When GeSi3C6 in Cm (+2.4% biaxial strain parallel to (010)) is calculated with r2SCAN+D3(BJ), the density of states within about 0.2 eV of the Fermi energy is 0.143 states/eV per atom.

When Fe2CoAl in P4/mmm ([110]–[001] shear strain: +4.5%) is calculated with PW91, the density of states within about 0.2 eV of the Fermi energy is 0.911 states/eV per atom, the average electron speed at the Fermi level is 2.516 10⁵ m/s, the spin polarisation of the electronic states near the Fermi level is -58.93 % and the maximum site-projected spin moment is 1.974 μ_B.

We ran AM05 on TaNi3Cu3Ga in Pmmm and found that its density of states within about 0.2 eV of the Fermi energy is 0.947 states/eV per atom.

We ran DFT-PBE on a 2D sheet of Ta2SiSe2 (same cell size and shape as Ta2SiS2) and found that its density of states within about 0.2 eV of the Fermi energy is 0.327 states/eV per atom.

When Au3Ge in Fm-3m (under an applied pressure of 10 GPa) is calculated with DFT (LDA) (remark: doubtful: the result may owe much to the strain of another method's geometry), the density of states within about 0.2 eV of the Fermi energy is 0.176 states/eV per atom and the average electron speed at the Fermi level is 12.08 10⁵ m/s.

When Hf4NbC5 in R-3m (same cell size and shape as Ta4NbC5) is calculated with DFT-PBE, the density of states within about 0.2 eV of the Fermi energy is 0.222 states/eV per atom.

We ran LDA (VWN) on Mn3Pt in Pm-3m (remark: not the ground state) and found that its density of states within about 0.2 eV of the Fermi energy is 1.418 states/eV per atom, its average electron speed at the Fermi level is 3.065 10⁵ m/s, its spin polarisation of the electronic states near the Fermi level is 11.59 % and its maximum site-projected spin moment is 0.393 μ_B. Measurements on Mn3Pt (Pm-3m) find an ordered moment of 3 μB (for Mn, give or take 0.3, at 77 K, by neutron diffraction, on a powder).

When a 2D sheet of NbTe2 (same cell size and shape as VTe2) is calculated with DFT-PBE, the density of states within about 0.2 eV of the Fermi energy is 0.753 states/eV per atom.